r2SCAN+U shifted to the HSE06 gap gives Sr4Mn3O8Cl2 (No. 139) a long-wavelength refractive index of 2.20, an electronic part of the relative permittivity (ε_el) of 4.82, a refractive index at a wavelength of 589 nm of 2.44, a long-wavelength Δn of 0.047, a Δn at 589 nm of 0.215 and an energy at which direct absorption first reaches 1 per micrometre of 2.26 eV.

r2SCAN+U gives AgCu3Ni4O12 (Im-3) a NN Cu–O separation of 1.83 Å, a NN Ni–O separation of 1.93 Å and a NN Ag–O separation of 2.58 Å.

r2SCAN+rVV10 predicts that GaSBr (No. 31) has a hole effective mass along a of 0.48 m0, a hole eff. mass (c direction) of 3.1 m0 and a m_h* along b of 11 m0.

DFT (r2SCAN) gives CaMgPd2 (No. 123) an average Bader volume of Ca of 13.2 Å³, an average Bader volume of Mg of 5.8 Å³ and an average Bader volume of Pd of 27.5 Å³.

r2SCAN+U gives NiCoTeO6 (No. 102) a nickel electric field gradient (V_zz) of 0.48 ×10²¹ V/m², an asymmetry parameter η of the Ni EFG tensor of 0.49, a Ni quadrupolar coupling magnitude of 1.86 MHz, a highest Ni NQR frequency of 0.969 MHz, a cobalt electric field gradient (V_zz) of -13.0 ×10²¹ V/m² and an asymmetry parameter η of the Co EFG tensor of 0.25.

DFT (r2SCAN) gives LaCuGe (No. 187) an ε_2^inter(3 eV) of 11 and an ε_2^inter(5 eV) of 9.8.

r2SCAN+rVV10 predicts that FrAu3Se2 (No. 164) has an average volume per atom of 30.0 Å³ per atom.

r2SCAN+U gives NaCu2MnCl6 (No. 15) an average Bader charge of Na of 0.88 e, an average Bader charge of Cu of 0.85 e, an average Bader charge of Mn of 1.48 e and an average Bader charge of Cl of -0.68 e.

DFT (r2SCAN) gives Y8PdGa2 (No. 12) a R at λ = 450 nm of 46 %, a R at λ = 550 nm of 52 %, a R at λ = 633 nm of 55 % and a R at λ = 650 nm of 55 %.

DFT (r2SCAN) predicts that Ca2PdAg (No. 11) has a density of states at the Fermi energy of 0.41 per eV per atom.

DFT (r2SCAN) predicts that CaCu6In6 (No. 71) has a bandwidth of hyperbolic dispersion of 0.00 eV and an interband ε_2 averaged over 800–2500 nm of 49.

DFT (r2SCAN) gives Rh2ZrIn (No. 225) a Rh-4d N(E_F) per eV per Rh atom of 0.82, a Zr-4d N(E_F) per eV per Zr atom of 0.55, an In-5s N(E_F) per eV per In atom of 0.025 and an In-5p N(E_F) per eV per In atom of 0.43.

r2SCAN+rVV10 gives C7H14ClN10O6Sm (No. 2) (remark: 4f levels left out) an energy above hull (E_hull) of 209 meV per atom and a calculated density of 2.34 g/cc.

DFT (r2SCAN) predicts that Ca2MgRh2In3 (No. 8) has an ε_2^inter(3 eV) of 11 and an ε_2^inter(5 eV) of 4.6.

DFT (r2SCAN) gives LaHfPd2 (P4/mmm) a R at λ = 450 nm of 42 %, a R at λ = 550 nm of 46 %, a R at λ = 633 nm of 52 % and a R at λ = 650 nm of 54 %.

r2SCAN shifted to the HSE06 gap gives Ca2GeB2O7 (No. 113) a long-wavelength refractive index of 1.73, an electronic part of the relative permittivity (ε_el) of 2.99, a refractive index at a wavelength of 589 nm of 1.74, a long-wavelength Δn of 0.003, a Δn at 589 nm of 0.004 and an Abbe number V_d of 68.

DFT (r2SCAN) predicts that MnZnGe (No. 139) has a formation energy from the elements of -0.08 eV per atom.

DFT (r2SCAN) predicts that Pa5Zr (C2/m) has a 6d orbital population per Pa atom (occupied states) of 2.9, an occupied Pa 6d band center relative to the Fermi level of -1.89 eV, a 5f orbital population per Pa atom (occupied states) of 1.6, an occupied Pa 5f band center relative to the Fermi level of -0.94 eV, a 4d orbital population per Zr atom (occupied states) of 2.8 and an occupied Zr 4d band center relative to the Fermi level of -1.32 eV.

Measurements on LiIO3 (P63) find a band gap of 4.43 eV (experimental indirect gap at room temperature). GW (G0W0 from r2SCAN) predicts that hexagonal lithium iodate has a theoretical band-gap energy of 6.26 eV.

DFT (r2SCAN) predicts that La2NiAu2 (No. 12) has a single-crystal elastic constant C46 of -3.7 GPa.

DFT (r2SCAN) predicts that HfNbCr (Imma) has an average Bader charge of Hf of 1.10 e, an average Bader charge of Nb of -0.54 e and an average Bader charge of Cr of -0.56 e.

DFT (r2SCAN) predicts that La2Co2Al (Cmmm) has a ρλ product along the least favorable axis of 38.4 ×10⁻¹⁶ Ω m².

r2SCAN+U+rVV10 shifted to the HSE06 gap predicts that CuMnCl6 (C2/m) has a theoretical E_onset − E_g of 0.16 eV, an energy at which direct absorption first reaches 10 per micrometre of 2.58 eV, an α at 589 nm (direct transitions only) of 2.0 per μm and an ideal PCE at 0.5 μm absorber thickness (direct transitions only) of 22.9 %.

DFT (r2SCAN) predicts that Ta3MnGa2C2 (No. 156) has an unscreened Drude ħω_p of 3.79 eV, a minimum unscreened plasma energy over polarizations of 2.39 eV, a lowest plasmon energy of 21.06 eV, an absorptance averaged over the solar spectrum in the opaque limit of 46 %, a luminous transmittance T_lum for a 10 nm thin film of 25 % and a bandwidth of hyperbolic dispersion of 0.00 eV.